Simulation summary

In (R-3m) was studied in GGA-PBE (remark: doubtful), where its DOS within ~0.4 eV of E_F equals 0.422 states/eV per atom.
In the lab, Cu2O (Pn-3m) shows a highest zone-centre phonon of 605 cm⁻¹ (cuprite, single crystal, infrared reflectance with Kramers-Kronig transformation). Within MACE-MPA-0 (machine-learned potential), cuprite cuprous oxide (remark: without LO-TO splitting) is found to have a highest phonon wavenumber at q = 0 (without LO–TO splitting) of 595 cm-1.